r²SCAN+U predicts that LiFeO2 (P-421m) has a formation energy from the elements of -1.87 eV/atom. Measurements on LiFeO2 (cubic, Fm-3m) find a formation enthalpy of -769 kJ/mol (298 K).

r2SCAN predicts that Cs₂NiAs₂ (P2₁/c) has a formation energy from the elements of -0.34 eV/atom.

HSE06 gives KGa3 (I-4m2) a calculated band gap of 0.57 eV.

r2SCAN gives EuPdGe (Pnma) a maximum local moment m_max of 6.71 Bohr magnetons, a J_s of 0.00 T, an unsigned degree of spin polarisation at E_F of 0.0 % and an energy by which FM order is favored over the best competing order of -7 meV per magnetic atom.

r2SCAN predicts that Ruddlesden–Popper antiperovskite Li₇O₂Br₃ has a formation energy from the elements of -1.84 eV/atom.

r²SCAN+D4 gives LuAgTeSe (P2₁2₁2₁) a calculated density of 7.81 g/cm^3 and an energy relative to the most stable decomposition products of 77 meV atom⁻¹.

HSE06 predicts that Rb₂U₃O₉ (Pmmm) has a calculated band gap of 2.76 eV.

r2SCAN gives K2NaCuF6 (Fm-3m) a calculated density of 3.37 g/cm^3, an energy relative to the most stable decomposition products of -45 meV atom⁻¹ and a crystal binding energy relative to isolated atoms of 3.80 eV/atom.

r²SCAN+U predicts that LiVTc₂O₆ (Pnnm) has an atomic volume of 10.1 Å3/atom.

r2SCAN predicts that LiGaH₄ (lithium gallium hydride) (C2/c) has a magnetic moment of 0.00 Bohr magnetons per atom.

r2SCAN gives Cs₂Ba₂U₂O₉ (P1) (without spin polarization) a formation energy from the elements of -3.04 eV/atom.

PBE predicts that POF₃ (phosphoryl fluoride) (P3̄m1) has a magnetic moment of 0.00 Bohr magnetons per atom.

PBE gives CeFeGe₃ (I4mm) a formation energy from the elements of -0.51 eV/atom.

r2SCAN predicts that ReCoP (Pnma) (no spin) has a calculated band gap of 0.00 eV.

HSE06 predicts that U₂O₂Se (P3̄m1) has a formation energy from the elements of -3.03 eV/atom.

r2SCAN predicts that Mn₂HfSn (Fm3̄m) has a maximum local moment m_max of 3.44 Bohr magnetons, a J_s of 1.00 T, an unsigned degree of spin polarisation at E_F of 46 % and an energy by which FM order is favored over the best competing order of 51 meV per magnetic atom.

HSE06 predicts that HgGeF₆ (R3̄) has a calculated E_g^dir of 4.98 eV.

HSE06 gives BaI₂ (barium iodide) (Pnma) a calculated band gap of 4.80 eV.

r²SCAN+rVV10 gives KNbCl₆ (potassium hexachloroniobate(V)) (I4̄) a min. optical phonon freq. (Γ point) of 30 cm⁻¹ and a frequency of the highest optical mode at q = 0 neglecting LO–TO splitting of 368 cm⁻¹.

r²SCAN+rVV10 predicts that Ba₂TbO₃I (P4/nmm) has a shear elastic modulus of 30 GPa and an elastic modulus (E) of 74 GPa.

HSEsol gives Cs₂NaSbCl₆ double perovskite a magnetic moment of 0.00 Bohr magnetons per atom.

r²SCAN+rVV10 gives Cu2OCl2 (Fddd) a maximum local moment m_max of 0.57 Bohr magnetons, a J_s of 0.00 T and an energy by which FM order is favored over the best competing order of -22 meV per magnetic atom. When Cu2OCl2 (Fddd) is measured, the ordered moment is 0.66 μB (single crystal, for Cu, single-crystal neutron diffraction).

PBE predicts that half-Heusler LiAlGe has an atomic volume of 18.4 Å3/atom. As measured, it has a volume of 17.81 Å³/atom (293 K, diffraction).

r²SCAN+rVV10 gives tetragonal cesium tin bromide a formation energy from the elements of -1.35 eV/atom.